rock-salt HgO by WC → mean density of states in a window of roughly ±0.2 eV centred on EF 0.400 states/eV per atom, average Fermi velocity 3.163 10⁵ m/s
Cd5Cu (space group Cmmm), at 2 GPa by DFT (r2SCAN) → mean density of states in a window of roughly ±0.2 eV centred on EF 0.333 states/eV per atom
TiNbSe2Te2 (space group P3m1, #156) by hybrid DFT (HSE06) → computed energy band gap 0.00 eV
HfRuGe (space group P-6m2) by DFT (r2SCAN) → Debye temperature from elastic constants 279.1 K
In2S3 (space group R-3c), +3.6% shear strain between [11-20] and [1-100] by DFT (LDA) (remark: doubtful: the gap is so narrow that the bands may be inverted) → effective mass of electrons 0.06 m0
V3SnO8 (space group P2, #3), +1.5% equibiaxial strain in (100) by DFT (r2SCAN) → maximum distance from V to its first-shell neighbors 2.107 Å, lattice strain perpendicular to the (100) planes -1.633 %
YUO4 (space group P4/mmm, #123), +0.8% equibiaxial strain in (001) by hybrid DFT (HSE06) (remark: doubtful) → computed energy band gap 0.00 eV
C5H11NO2 (space group P21/c), at 6 GPa by rVV10 → volume 6.6 Å3/atom [expt.: C5H11NO2 (P21/c) at ambient pressure: volume 8.79 Å³/atom (100 K, diffraction)]